Calculated properties

| formula | symmetry | case | functional | remark | result | lab value |
|---|---|---|---|---|---|---|
| scheelite-type BaWO4 | I41/a | - | r²SCAN | - | calculated E_g 5.14 eV | - |
| TaPt | Pmma | +2% strain along [001], no Poisson relaxation | HSE | - | lowest optical phonon frequency at Γ (imaginary shown as negative) 43.96 cm-1 | - |
| In2GaAsSb2 | P-4m2 | at 6 GPa | r²SCAN | - | (V − V_0)/V_0 -9.121 % | - |
| C5Ge3Si2 | R3m | - | GGA-PBEsol | - | heat of formation 0.47 eV per atom | - |
| TaNbWCu3 | Pm | - | PET-OMat-S (machine-learned potential) | without LO-TO splitting | highest optical phonon frequency at Γ 236 cm-1 | - |
| MgTe | F-43m | - | HSE | - | calculated E_g (direct) 3.263 eV | band gap = 3.67 eV (2 K) |
| InSb | I4/m | on the lattice of InBi | GGA-PBEsol | doubtful | electronic DOS in a window of about ±0.2 eV centered on the Fermi energy 0.504 states/eV per atom | - |
| HfTi2N2 | Immm | - | GGA-PBEsol | - | Θ_D (elastic) 593.6 K | - |
| TaSe4 | P4/mcc | - | HSE | - | calculated E_g 0.00 eV | - |
| Ca2PdNiZn | Imm2 | biaxial ε_∥ = +1.5%, (001) plane | r²SCAN | - | lattice parameter a 4.245 Å; unit cell dimension b 8.872 Å; lattice parameter c 5.422 Å; density 5.052 g/cm³; average nearest-neighbor distance 2.702 Å; smallest first-neighbour distance of palladium 2.610 Å | - |
| MgGa2Se4 | P-42m | - | GGA-PBEsol | without LO-TO splitting | highest optical phonon frequency at Γ 298 cm-1 | - |
| Mo2W3N5 | P-6m2 | - | r²SCAN | - | heat of formation -0.27 eV per atom | - |